In the lab, MnGa2S4 (I-4) shows a band gap of 3.47 eV (single crystal, in the basal plane, spectroscopic ellipsometry). When MnGa2S4 (space group C2/c) is calculated with HSE06, the computed energy band gap is 2.50 eV.
When MgRuRhSn (space group #216) is calculated with r²SCAN, the unscreened intraband plasma energy is 5.59 eV, the lowest volume plasmon energy Ep is 18.05 eV, the total solar absorptance of an opaque surface is 46 %, the VLT (10 nm film) is 29 % and the avg. Im ε_inter for λ from 800 to 2500 nm is 11.
When TaRu3 (space group Imm2) is calculated with r²SCAN, the tantalum 5d occupation number per atom is 3.8, the Ta 5d-band center vs. EF (occupied states) is -2.98 eV, the ruthenium 4d occupation number per atom is 7.2 and the Ru 4d-band center vs. EF (occupied states) is -2.83 eV.
When LaGd₃O₄Cl₄ (space group #38) is calculated with HSE06, the computed direct gap Eg^dir is 5.95 eV.
We ran r²SCAN + spin-orbit coupling on K₂PbHgBr₆ (space group #146) and found that its spin-orbit-induced spin splitting in the valence band is 0.00 meV, its VB spin-splitting coefficient α is 0.08 eV Å, its conduction-band spin splitting is 0.00 meV and its spin-splitting parameter α of the conduction band is 0.09 eV Å.
When Cs₂SrNpO₆ (space group #225) is calculated with r²SCAN, the 400–700 nm absorption cross section per volume of a sphere in water in the small-particle limit is 7.4 μm²/μm³ and the 700–1350 nm absorption cross section per volume of a sphere in water in the small-particle limit is 0.71 μm²/μm³.
When Sc3ZnAl3Ge2 (space group P-62m) is calculated with r²SCAN (remark: metallic, and in good metals electrons carry most of the heat), the electronic thermal conductivity LσT at 300 K (Wiedemann–Franz) is 17 W m⁻¹ K⁻¹, the B/G is 1.56, the longitudinal sound velocity vL is 6.31 km/s, the transverse speed of sound is 3.71 km/s, the vm is 4.11 km/s, the ΘD is 471 K and the minimum lattice thermal conductivity is 1.1 W m⁻¹ K⁻¹.
We ran r²SCAN on ScHfAg2Sn2 (space group P3m1) and found that its shear modulus G is 43.7 GPa, its elastic modulus (E) is 113 GPa, its Poisson coefficient is 0.30, its ρ is 8.96 g/cm3, its bulk modulus B is 89.6 GPa and its AU is 0.18.
When Th₄GeTe₄ (space group #12) is calculated with r²SCAN+rVV10, the Fermi-level density of states is 0.43 per eV per atom.
We ran r²SCAN+rVV10 on Cs3Sb2I6Cl3 (space group P-3m1) and found that its mean atomic volume is 40.4 Å3/atom.
We ran r²SCAN on Mn₂GaC (space group #166) and found that its manganese 3d occupation number per atom is 5.6, its Mn 3d-band center vs. EF (occupied states) is -2.83 eV, its gallium 4s occupation number per atom is 1.2, its Ga 4s-band center vs. EF (occupied states) is -6.82 eV, its gallium 4p occupation number per atom is 2.3 and its Ga 4p-band center vs. EF (occupied states) is -3.90 eV.
When Ti4ZnSi7 (space group I-4m2) is calculated with r²SCAN, the ωp is 2.69 eV, the root-mean-square Fermi velocity is 3.28 ×10⁵ m/s, the interconnect figure of merit ρλ is 24.1 ×10⁻¹⁶ Ω m², the minimum unscreened plasma frequency is 1.67 eV, the largest principal plasma frequency is 3.07 eV and the ρλ along the most favorable axis is 18.5 ×10⁻¹⁶ Ω m².